We ran DFT (PBEsol) on CdZnTe<sub>2</sub> (space group P4/mmm) and found that its volume is 25 Å³/atom.
When CoNiCl<sub>6</sub> (space group P-31m) (ε_[0001] = +2%, uniaxial) is calculated with rev-vdW-DF2, the volume is 21 Å³/atom.
When Cd<sub>4</sub>Se<sub>3</sub>Te (space group Cm) (+2.4% (100) biaxial strain) is calculated with MACE-MPA-0 (machine-learned potential), the volume is 33 Å³/atom.
When VTe<sub>2</sub> (space group P6<sub>3</sub>mc) is calculated with r²SCAN+rVV10 (remark: doubtful), the volume is 26 Å³/atom. Measurements on VTe2 (C2/m) find a volume of 24.47 Å³/atom (diffraction).
We ran PET-MAD-S 1.6 (machine-learned potential) on V<sub>6</sub>AlSn (space group P-3) and found that its volume is 14 Å³/atom.
We ran rVV10 on C<sub>20</sub>H<sub>10</sub>N<sub>4</sub>O<sub>2</sub> (space group P-1) and found that its volume is 10 Å³/atom. Experimentally, C20H10N4O2 (P-1) has a volume of 10.30 Å³/atom (296 K, diffraction).
When wolframite-type InTaO<sub>4</sub> (+2% (010) biaxial strain) is calculated with DFT (PBEsol), the volume is 12 Å³/atom. In experiments on unstrained InTaO4 (P2/c), the volume is 11.98 Å³/atom (diffraction).
When LaCoAs (space group I41md) is calculated with r²SCAN+rVV10, the volume is 20 Å³/atom.